{"formula": "Ag2InBSe4", "sg": "I-4", "xc": "PET-OMat-S (machine-learned potential)", "remark": "without LO-TO splitting", "highest Γ-point phonon frequency [cm-1]": 514}
{"formula": "Hf3S3Se2Te", "sg": "P3m1, No. 156", "xc": "rVV10", "remark": "without LO-TO splitting", "highest Γ-point phonon frequency [cm-1]": 303}
{"formula": "nitrogen (N)", "sg": "P63/mmc, No. 194", "case": "uniaxial strain ∥ [11-20]: +4.5%", "xc": "r2SCAN+D3(BJ)", "remark": "without LO-TO splitting", "highest Γ-point phonon frequency [cm-1]": 2498, "observed": "unstrained N2 (Pa-3): highest zone-centre phonon 2328 cm⁻¹ (Raman)"}
{"formula": "SrMg2Bi2", "sg": "I4/mmm, No. 139", "xc": "PBEsol+D3", "remark": "without LO-TO splitting", "highest Γ-point phonon frequency [cm-1]": 265}
{"formula": "Ga3AlN2As2", "sg": "P3m1", "xc": "r2SCAN", "remark": "without LO-TO splitting", "highest Γ-point phonon frequency [cm-1]": 603}
{"formula": "aluminum vanadate (AlVO4)", "sg": "F-43m, No. 216", "case": "ε_biax = +1% in the (001) plane", "xc": "CHGNet 0.3.0 (machine-learned potential)", "remark": "without LO-TO splitting", "highest Γ-point phonon frequency [cm-1]": 962}
{"formula": "VMo4", "sg": "R-3m, No. 166", "xc": "PBEsol", "remark": "without LO-TO splitting", "highest Γ-point phonon frequency [cm-1]": 272}
{"formula": "BeCdGe2Sb4", "sg": "I-4, No. 82", "xc": "PBEsol", "remark": "without LO-TO splitting", "highest Γ-point phonon frequency [cm-1]": 450}
{"formula": "boron suboxide (B6O)", "sg": "R-3m, No. 166", "xc": "PBEsol", "remark": "without LO-TO splitting", "highest Γ-point phonon frequency [cm-1]": 1149}
{"formula": "K2Na2SnO4", "sg": "C2/m, No. 12", "xc": "r2SCAN", "remark": "without LO-TO splitting", "highest Γ-point phonon frequency [cm-1]": 526}
{"formula": "Mg3GaN3", "sg": "P4/mmm, No. 123", "xc": "PBEsol", "remark": "without LO-TO splitting", "highest Γ-point phonon frequency [cm-1]": 799}
{"formula": "hexagonal zinc selenide", "case": "uniaxial strain ∥ [11-20]: +1%", "xc": "PBEsol", "remark": "without LO-TO splitting", "highest Γ-point phonon frequency [cm-1]": 214, "observed": "unstrained ZnSe (zinc blende, F-43m): highest zone-centre phonon 205 cm⁻¹ (powder, 300 K, Raman scattering)"}
{"formula": "NbTaCN", "sg": "P31m, No. 157", "xc": "PET-OMat-S (machine-learned potential)", "remark": "without LO-TO splitting", "highest Γ-point phonon frequency [cm-1]": 776}
{"formula": "Ba2N2F", "sg": "C2/c, No. 15", "case": "+2% biaxial strain parallel to (001), zero out-of-plane strain", "xc": "PBEsol", "remark": "without LO-TO splitting", "highest Γ-point phonon frequency [cm-1]": 1317}
{"formula": "HgSiF6", "sg": "R-3", "xc": "PBEsol+D3", "remark": "without LO-TO splitting", "highest Γ-point phonon frequency [cm-1]": 712}
{"formula": "C54 RuAl2", "case": "ε_biax = -3% in the (001) plane", "xc": "PET-MAD-S 1.6 (machine-learned potential)", "remark": "without LO-TO splitting", "highest Γ-point phonon frequency [cm-1]": 484}
{"formula": "Ba5Au2O8", "sg": "I4/mmm, No. 139", "xc": "PBEsol", "remark": "without LO-TO splitting", "highest Γ-point phonon frequency [cm-1]": 557}
{"formula": "ordered PbS0.5Se0.5", "sg": "I41/amd, No. 141", "case": "pressure: 1 GPa", "xc": "r2SCAN", "remark": "without LO-TO splitting", "highest Γ-point phonon frequency [cm-1]": 180}
{"formula": "zinc sulfide (ZnS)", "sg": "P3m1, No. 156", "case": "+2% biaxial strain parallel to (10-10), zero out-of-plane strain", "xc": "r2SCAN", "remark": "without LO-TO splitting", "highest Γ-point phonon frequency [cm-1]": 326, "observed": "unstrained ZnS (F-43m): highest zone-centre phonon 278 cm⁻¹ (at 16 K, by Raman scattering)"}
{"formula": "Cr4N", "sg": "Cmmm, No. 65", "xc": "MACE-MPA-0 (machine-learned potential)", "remark": "without LO-TO splitting", "highest Γ-point phonon frequency [cm-1]": 617}
{"formula": "Ge7Si3", "sg": "R3m", "case": "+2.4% biaxial strain in the (11-20) plane, other dimensions held", "xc": "MACE-MPA-0 (machine-learned potential)", "remark": "without LO-TO splitting", "highest Γ-point phonon frequency [cm-1]": 354}
{"formula": "Rb2CaCl2I2", "sg": "I4/mmm", "xc": "PBEsol", "remark": "without LO-TO splitting", "highest Γ-point phonon frequency [cm-1]": 278}
{"formula": "LuHAt2", "sg": "P63/mmc", "xc": "rVV10", "remark": "without LO-TO splitting", "highest Γ-point phonon frequency [cm-1]": 843}
{"formula": "ordered MgS0.5Te0.5", "sg": "P3m1, No. 156", "case": "uniaxial strain ∥ [0001]: -1%", "xc": "PET-OMat-S (machine-learned potential)", "remark": "without LO-TO splitting", "highest Γ-point phonon frequency [cm-1]": 363}